DFT results

PBE gives AlFeLa$_{2}$O$_{6}$ (P4/mmm) a magnetic moment of 0.24 μB per atom.
PBEsol gives AlFeCo$_{2}$ (Cmcm) a magnetic moment of 1.23 μB per atom. When AlFeCo2 (Fm-3m) is measured, the saturation moment per atom is 1.35 μB (polycrystal, 4.2 K, SQUID magnetometry).
r²SCAN predicts that Ni$_{2}$MnRb$_{4}$O$_{6}$ (C2/m) has a magnetic moment of 0.39 μB per atom.
PBEsol predicts that TiRuAl2 (Fm-3m) (at 4.5 GPa) (remark: doubtful) has a magnetic moment of 0.10 μB per atom.